rock-salt HoSe (space group Fm-3m) by r2SCAN -> average Ho vibrational frequency ω_av 85 cm-1, average Se vibrational frequency ω_av 163 cm-1
LiTl₃Mo₂O₈ (space group P6₃mc) by r2SCAN -> average Li vibrational frequency ω_av 441 cm-1, average Tl vibrational frequency ω_av 43 cm-1, average Mo vibrational frequency ω_av 282 cm-1, average O vibrational frequency ω_av 394 cm-1
LiAlAs₂O₇ (space group C2) by r2SCAN -> average Li vibrational frequency ω_av 327 cm-1, average Al vibrational frequency ω_av 400 cm-1, average As vibrational frequency ω_av 337 cm-1, average O vibrational frequency ω_av 496 cm-1
CaPtO₃ (space group Pnma) by r2SCAN -> average Ca vibrational frequency ω_av 235 cm-1, average Pt vibrational frequency ω_av 186 cm-1, average O vibrational frequency ω_av 438 cm-1
BaAg₂SnSe₄ (space group I222) by r²SCAN+rVV10 -> average Ag vibrational frequency ω_av 74 cm-1, average Ba vibrational frequency ω_av 75 cm-1, average Sn vibrational frequency ω_av 145 cm-1, average Se vibrational frequency ω_av 132 cm-1
MnGa₂SeS₃ (space group P1) by r2SCAN -> average Mn vibrational frequency ω_av 162 cm-1, average Ga vibrational frequency ω_av 180 cm-1, average Se vibrational frequency ω_av 153 cm-1, average S vibrational frequency ω_av 256 cm-1
Ba2GdCl7 (space group P21/c) by r²SCAN+rVV10 -> average Ba vibrational frequency ω_av 82 cm-1, average Gd vibrational frequency ω_av 110 cm-1, average Cl vibrational frequency ω_av 158 cm-1
CsRb₃Mg₂Pb₂ (space group Pm) by r2SCAN -> average Cs vibrational frequency ω_av 46 cm-1, average Rb vibrational frequency ω_av 53 cm-1, average Mg vibrational frequency ω_av 169 cm-1, average Pb vibrational frequency ω_av 52 cm-1
AgCuCrF₆ (space group C2/c) by r²SCAN+U -> average Ag vibrational frequency ω_av 85 cm-1, average Cu vibrational frequency ω_av 201 cm-1, average Cr vibrational frequency ω_av 332 cm-1, average F vibrational frequency ω_av 297 cm-1
UH₄C₈O₆ (space group P1̄) by r²SCAN+rVV10 -> average U vibrational frequency ω_av 138 cm-1, average H vibrational frequency ω_av 1668 cm-1, average C vibrational frequency ω_av 893 cm-1, average O vibrational frequency ω_av 470 cm-1
Cs2Ba3Cu2Sb2S10 (space group C2/m) by r²SCAN+rVV10 -> average Cs vibrational frequency ω_av 65 cm-1, average Ba vibrational frequency ω_av 78 cm-1, average Cu vibrational frequency ω_av 116 cm-1, average Sb vibrational frequency ω_av 127 cm-1, average S vibrational frequency ω_av 211 cm-1
MgMo₂O₇ (space group P2₁/c) by r2SCAN -> average Mg vibrational frequency ω_av 315 cm-1, average Mo vibrational frequency ω_av 294 cm-1, average O vibrational frequency ω_av 440 cm-1
RuGa2 (space group Fddd) by r2SCAN -> DOS-weighted average phonon frequency ω_av 181 cm-1, Debye temperature from the mean lattice vibrational frequency 347 K, maximum phonon gap 0 cm-1, ZPE 33.6 meV per atom, specific heat at constant volume at 298 K 0.291 J g⁻¹ K⁻¹; vs lab value: Debye temperature = 450 K (orthorhombic TiSi2 type, ceramic, from elastic constants, ultrasonic pulse echo)
SrZnMnF₆ (space group P312) by r²SCAN+U -> average Sr vibrational frequency ω_av 135 cm-1, average Zn vibrational frequency ω_av 190 cm-1, average Mn vibrational frequency ω_av 207 cm-1, average F vibrational frequency ω_av 259 cm-1
BiNi₂FeO₆ (space group R3) by r²SCAN+U -> average Bi vibrational frequency ω_av 153 cm-1, average Ni vibrational frequency ω_av 228 cm-1, average Fe vibrational frequency ω_av 233 cm-1, average O vibrational frequency ω_av 427 cm-1
BaMo3Se3 (space group P63/m) by r2SCAN -> average Ba vibrational frequency ω_av 74 cm-1, average Mo vibrational frequency ω_av 210 cm-1, average Se vibrational frequency ω_av 141 cm-1
Ba₂RuOF₆ (space group Cc) by r2SCAN -> DOS-weighted average phonon frequency ω_av 252 cm-1, Debye temperature from the mean lattice vibrational frequency 483 K, maximum phonon gap 227 cm-1, ZPE 46.8 meV per atom, specific heat at constant volume at 298 K 0.425 J g⁻¹ K⁻¹
2H-Ge₀.₅Si₀.₅ by r2SCAN -> average Ge vibrational frequency ω_av 190 cm-1, average Si vibrational frequency ω_av 337 cm-1
MnFe₄SiB₂ (space group I4/mcm) by r2SCAN -> average Mn vibrational frequency ω_av 272 cm-1, average Fe vibrational frequency ω_av 229 cm-1, average Si vibrational frequency ω_av 366 cm-1, average B vibrational frequency ω_av 515 cm-1
MgCr4Se8 (space group F-43m) by r2SCAN -> average Mg vibrational frequency ω_av 267 cm-1, average Cr vibrational frequency ω_av 186 cm-1, average Se vibrational frequency ω_av 143 cm-1
BaGe₇P₁₂ (space group R3̄) by r2SCAN -> average Ba vibrational frequency ω_av 55 cm-1, average Ge vibrational frequency ω_av 192 cm-1, average P vibrational frequency ω_av 288 cm-1
beta-PbO2 (space group P42/mnm) by r2SCAN -> average Pb vibrational frequency ω_av 131 cm-1, average O vibrational frequency ω_av 379 cm-1
Ca2HfVO6 (space group P21/c) by r²SCAN+U -> average Ca vibrational frequency ω_av 206 cm-1, average Hf vibrational frequency ω_av 162 cm-1, average V vibrational frequency ω_av 314 cm-1, average O vibrational frequency ω_av 412 cm-1
Ti₄C₃N (space group R3̄m) by r2SCAN -> average Ti vibrational frequency ω_av 296 cm-1, average C vibrational frequency ω_av 608 cm-1, average N vibrational frequency ω_av 498 cm-1
CsAgBr₂ (space group Cmcm) by r²SCAN+rVV10 -> average Cs vibrational frequency ω_av 53 cm-1, average Ag vibrational frequency ω_av 69 cm-1, average Br vibrational frequency ω_av 90 cm-1
ordered HfSe₁.₅S₀.₅ (space group Pmn2₁) by r²SCAN+rVV10 -> average Hf vibrational frequency ω_av 109 cm-1, average Se vibrational frequency ω_av 158 cm-1, average S vibrational frequency ω_av 259 cm-1
Mg4CdTe5 (space group P3m1) by r²SCAN+rVV10 -> average Mg vibrational frequency ω_av 227 cm-1, average Cd vibrational frequency ω_av 96 cm-1, average Te vibrational frequency ω_av 95 cm-1
CaTi₄O₈ (space group P1̄) by r²SCAN+U -> average Ca vibrational frequency ω_av 199 cm-1, average Ti vibrational frequency ω_av 297 cm-1, average O vibrational frequency ω_av 439 cm-1
Ti₂Ru₃As₂ (space group R3m) by r2SCAN -> average Ti vibrational frequency ω_av 245 cm-1, average Ru vibrational frequency ω_av 187 cm-1, average As vibrational frequency ω_av 185 cm-1
ordered In₀.₇₅Ga₀.₂₅Sb (space group P4̄3m) by r²SCAN+rVV10 -> average In vibrational frequency ω_av 116 cm-1, average Ga vibrational frequency ω_av 152 cm-1, average Sb vibrational frequency ω_av 124 cm-1
Sc₂Ti₄O₉ (space group Cc) by r²SCAN+U -> average Sc vibrational frequency ω_av 285 cm-1, average Ti vibrational frequency ω_av 279 cm-1, average O vibrational frequency ω_av 424 cm-1
BaMg₄Mn₆O₁₅ (space group Im3̄m) by r²SCAN+U -> average Ba vibrational frequency ω_av 47 cm-1, average Mg vibrational frequency ω_av 342 cm-1, average Mn vibrational frequency ω_av 307 cm-1, average O vibrational frequency ω_av 420 cm-1